Simulation summary

crystal & space group & case & theory & remark & result & experimental value \\
\hline
ordered WS$_{0.5}$Se$_{1.5}$ & #156 & - & DFT-r2SCAN & - & hole effective mass m$_h$* harmonically averaged over directions 0.735 m_e & - \\
NbTaO$_5$ & #26 & -1.2% isotropic strain within the (010) plane & DFT-PBEsol & - & softest optical mode frequency at q = 0 (negative if unstable) 54.64 cm^-1; average high-frequency dielectric constant 4.293; orientationally averaged refractive index in the long-wavelength limit 2.072 & - \\
iridium oxide & #205 & - & DFT-r2SCAN & - & mass density 12.81 g cm⁻³; average nearest-neighbour interatomic distance 1.997 angstrom; lattice parameter a 4.881 angstrom; average distance from the Ir site to its 6 nearest neighbors 1.997 angstrom & IrO2 (tetragonal, P42/mnm): density = 11.66 g/cm³ \\
L12 Ni$_3$Pt & - & at the lattice parameters of PtCu$_3$ & DFT-PBEsol & - & net spin moment 0.63 Bohr magnetons per atom & unstrained Ni3Pt (Cu3Au type (L1_2), ordered, Pm-3m): saturation moment per atom = 0.38 μB (annealed, ordered; extrapolated to 0 K) \\
AgFe3F10 & Cc & - & PBE+U & - & V/N 15.7 Å³/atom & - \\
AlYN$_2$ & #123 & - & DFT-PBE & without LO-TO splitting & highest optical phonon frequency at Γ 593 cm^-1 & - \\
Al$_3$BN$_4$ & #156 & at 6 GPa & GW (G₀W₀@PBE) & - & calculated band gap E$_g$ 6.10 eV & - \\
TcOsO$_6$ & #123 & at 4 GPa & PET-MAD-S 1.6 (machine-learned potential) & - & V/N 12.8 Å³/atom & - \\
TiMg$_2$GeO$_6$ & #146 & -0.5% axial strain in the [0001] direction & DFT (LDA) & - & hole effective mass m$_h$* harmonically averaged over directions 1.496 m_e; strain energy 0.233 meV atom⁻¹; axial stress under uniaxial loading (tensile positive) -1.252 GPa & - \\
ceria (cerium dioxide) & - & +1% isotropic strain within the (111) plane & LAK & - & V/N 13.9 Å³/atom & unstrained CeO2 (Fm-3m): volume = 13.20 Å³/atom (diffraction) \\
SnZn$_2$GeO$_6$ & #146 & - & rigid-ion Morse (force field) & without LO-TO splitting & highest optical phonon frequency at Γ 809 cm^-1 & - \\
ordered Sc$_{0.6}$Al$_{0.4}$N & #12 & +3% isotropic strain within the (100) plane & DFT-r2SCAN & - & lattice parameter a 10.24 angstrom; lattice constant b 3.172 angstrom; cell length c 7.754 angstrom; mass density 4.000 g cm⁻³; average nearest-neighbour interatomic distance 2.074 angstrom; shortest center-to-vertex distance in the N coordination polyhedron 2.025 angstrom & - \\
NiCoTe$_2$ & #164 & +2% axial strain in the [0001] direction & SevenNet-l3i5 (machine-learned potential) & - & softest optical mode frequency at q = 0 (negative if unstable) 22.05 cm^-1 & - \\
CdAgPO4 & Cmcm & - & MACE-MPA-0+D3(BJ) (machine-learned potential) & - & V/N 12.7 Å³/atom & - \\
ordered W$_{0.375}$Mo$_{0.625}$N & #8 & -1% isotropic strain within the (001) plane & DFT-PBEsol & - & d$_{max}$ from W to its first coordination shell 2.195 angstrom; strain along the (001) plane normal 0.635 % & - \\
Co$_6$Cu & #63 & - & DFT-PBEsol & - & formation enthalpy 0.26 eV/atom & - \\
cubic BTO & - & (001) plane strained biaxially by +1.5%, remaining dimensions unchanged & DFT-PBEsol & - & average nearest-neighbour interatomic distance 2.172 angstrom; shortest center-to-vertex distance in the Ti coordination polyhedron 1.991 angstrom; d$_{max}$ from Ti to its first coordination shell 2.021 angstrom & - \\
AlYSc$_2$O$_6$ & #8 & - & MACE-MPA-0 (machine-learned potential) & - & G$_H$ 48.22 GPa; Young's modulus (Voigt–Reuss–Hill average) 119.7 GPa; Hill-averaged Poisson ratio 0.241; longitudinal acoustic velocity (polycrystalline average) 6.054 km s⁻¹; S-wave velocity of the polycrystalline material 3.537 km s⁻¹; Debye temperature (elastic) 496.6 K & - \\
V$_2$NdSrO$_5$ & #123 & - & PET-OMat-S (machine-learned potential) & - & softest optical mode frequency at q = 0 (negative if unstable) 56.47 cm^-1 & - \\
WSnS$_4$ & #156 & - & DFT (LDA) & - & average DOS within approximately ±0.2 eV of the Fermi level 0.231 states/eV per atom & - \\
carbon & - & two-dimensional (2D) nanosheet, in-plane uniaxial ε = +1%, ⊥ shortest lattice translation & DFT-HSE06 & doubtful & E$_{vac}$ − E$_F$ 4.31 eV & - \\
Pb$_2$CGe & #160 & - & DFT-PBE & - & average DOS within approximately ±0.2 eV of the Fermi level 0.269 states/eV per atom & - \\
MoWSSe$_3$ & #156 & - & revPBE & - & calculated E$_g$^dir 1.479 eV & - \\
NbW$_2$TiSi$_4$ & #25 & - & DFT-PBEsol & - & calculated band gap E$_g$ 0.00 eV & - \\
tantala & #59 & at the lattice parameters of V$_2$O$_5$ & DFT-PBEsol & - & hole effective mass m$_h$* harmonically averaged over directions 1.881 m_e & - \\
ZnCu$_2$SiO$_4$ & #164 & - & rigid-ion Morse (force field) & - & softest optical mode frequency at q = 0 (negative if unstable) -167.5 cm^-1 & - \\
molybdenum & - & - & DFT-r2SCAN & - & V/N 15.7 Å³/atom & volume = 15.59 Å³/atom (diffraction) \\
t-zirconium dioxide & - & - & DFT-PBEsol & - & V/N 11.0 Å³/atom & volume = 11.13 Å³/atom (diffraction) \\
Al$_6$CuRh & #187 & at 2.5 GPa & DFT-PBEsol & - & average DOS within approximately ±0.2 eV of the Fermi level 0.341 states/eV per atom & - \\
ScLiS$_2$ & #166 & -1% isotropic strain within the (0001) plane & DFT-PBEsol & - & low-frequency dielectric constant 19.0 & - \\
Mo$_2$W$_2$S$_5$Se$_3$ & #156 & - & GFN1-xTB (tight binding) & doubtful: it relaxed to a cell whose proportions differ from the given one's by over 8% & V/N 18.0 Å³/atom & - \\
titanium nitride & - & - & DFT (LDA) & - & single-crystal elastic constant C44 180.0 GPa; Hill-averaged Poisson ratio 0.228; longitudinal acoustic velocity (polycrystalline average) 10.46 km s⁻¹; S-wave velocity of the polycrystalline material 6.206 km s⁻¹; Debye temperature (elastic) 978.3 K & C44 = 163 GPa (cubic), Poisson's ratio = 0.25, longitudinal speed of sound = 9.4 km/s (Brillouin scattering), transverse speed of sound = 5.72 km/s (Brillouin scattering), Debye temperature = 636 K (B1, calorimetric, computed per mole of metal atoms only, low-temperature specific heat) \\